Calculated properties

According to PBEsol+U, CaCu2O4 (Pmna) has an atomic volume of 12.0 Å³ per atom.

At the HSE06+D3(BJ) level, YInS3 (Cmc21) shows an atomic volume of 24.8 Å³ per atom.

According to GGA-PBEsol, C2SiZnZr4 (P-6m2) has an atomic volume of 16.2 Å³ per atom.

At the HSE level, As2AuBa2Li (P-6m2) shows an atomic volume of 27.3 Å³ per atom.

According to r²SCAN, AlNPTl (Pmc21) has an atomic volume of 18.2 Å³ per atom.

At the LDA level, IrNiSn4 (P4/mmm) shows an atomic volume of 20.1 Å³ per atom.

According to LDA, MgO3Zn2 (P3m1) (+3% isotropic strain within the (0001) plane) has an atomic volume of 11.7 Å³ per atom.

At the r2SCAN+D3(BJ)-ATM level, CaMgO2 (Pmmn) (+1.6% isotropic strain within the (001) plane) shows an atomic volume of 11.7 Å³ per atom.

At the r²SCAN level, AsCaPd2Si (I4mm) shows an atomic volume of 17.9 Å³ per atom.

At the LDA level, In2S3 (C2/m) shows an atomic volume of 22.2 Å³ per atom. Measurements on In2S3 (R-3c) find a volume of 21.83 Å³/atom (diffraction).

At the GGA-PBEsol level, BiNaO6Ti2 (R3) shows an atomic volume of 11.6 Å³ per atom.

At the r²SCAN level, AsI5Rb2 (I4mm) shows an atomic volume of 47.0 Å³ per atom.

At the HSE level, As4CdGe2Mg (I-4) shows an atomic volume of 25.0 Å³ per atom.

According to LDA, Pb3Se2Sn2Te3 (R3m) (-1.6% uniaxial deformation along [1-100]) has an atomic volume of 29.2 Å³ per atom.

At the PET-MAD-S 1.6 (machine-learned potential) level, CuHfInMg (Imm2) shows an atomic volume of 18.6 Å³ per atom.

At the PET-OMat-S (machine-learned potential) level, Ga2In2N3Sb (R3m) (at p = 8 GPa) shows an atomic volume of 16.5 Å³ per atom.